cubic CaLaZn₄ in F4̄3m by PET-OMat-S (machine-learned potential) (remark: without LO-TO splitting) => highest optical phonon frequency at Γ 163 cm^-1
cubic LiTaIrAl in F4̄3m, under 12 GPa by HSE06 => calculated Eg^dir 2.131 eV
orthorhombic Pb₂SnS₃ in Pmmn by rev-vdW-DF2 => ΔHf -0.65 eV/atom
trigonal TaTi₃Sb₂P₂ in P3m1 by PBEsol (remark: without LO-TO splitting) => highest optical phonon frequency at Γ 431 cm^-1
Fr5CuO2Se in P4/mmm by r²SCAN+D3(BJ)-ATM (remark: doubtful) => directional harmonic mean hole mass ⟨1/mh*⟩⁻¹ 2.192 m_0
rhombohedral CsKS in R3̄m, in the unit cell of CsKSe by PBEsol => frequency of the lowest Γ-point optical mode (negative values denote imaginary frequencies) 42.87 cm^-1, one-third of the trace of the high-frequency dielectric tensor 3.333, isotropically averaged refractive index n(λ → ∞) 1.826, Δn (ne − no) -0.028
cubic MgCu₄Al in F4̄3m, in the unit cell of MgCu₄In by r²SCAN => frequency of the lowest Γ-point optical mode (negative values denote imaginary frequencies) 77.65 cm^-1
trigonal HfSnSe₂Te₂ in P3m1 by optB88-vdW (remark: without LO-TO splitting) => highest optical phonon frequency at Γ 206 cm^-1
trigonal lithium hexafluorozirconate by SCAN => cell volume per atom 10.8 Å³ per atom [experiment: volume 11.09 Å³/atom (diffraction)]
HfZr5Ga3N3 in Cm by PBEsol => density of states N(E) averaged over approximately EF ± 0.4 eV 0.376 states/eV per atom
tetragonal vanadium digermanide (VGe₂) in I4/mmm by PBEsol+DMFT => maximum dynamically screened moment of a d shell in the paramagnetic state 0.227 Bohr magnetons, max. d-shell μ_inst 1.901 Bohr magnetons, quasiparticle mass enhancement 1.252
orthorhombic BaSnO₂ in Pmmn, in the unit cell of SrSnO₂ by BEEF-vdW => calculated VBM–CBM gap 1.32 eV